Computed values

| compound | space group | system | theory | volume [Å³ per atom] | measured |
|---|---|---|---|---|---|
| Cd2Sn3O8 | C2/m, no. 12 | - | LDA | 13.2 | - |
| Al3B3N5P | Amm2, no. 38 | - | rev-vdW-DF2 | 11.4 | - |
| Ga4Al3SbAs6 | R3m, no. 160 | at 1.5 GPa | GGA-PBEsol | 23.1 | - |
| M'-type gadolinium tantalate | - | - | GGA-PBEsol | 12.5 | volume = 12.61 Å³/atom (diffraction) |
| Fe12Pt3Pd | I4/mmm, no. 139 | under uniaxial strain of +1% in the [001] direction | MACE-MPA-0 (machine-learned potential) | 13.1 | - |
| D0a TaNi3 | - | - | EAM (force field) | 11.9 | volume = 12.34 Å³/atom (diffraction) |
| SnWO5 | Pm, no. 6 | at 8 GPa | MACE-MPA-0 (machine-learned potential) | 13.0 | - |
| indium nitride | P6_3/mmc, no. 194 | - | LDA | 12.9 | InN (P63mc): volume = 15.39 Å³/atom (diffraction) |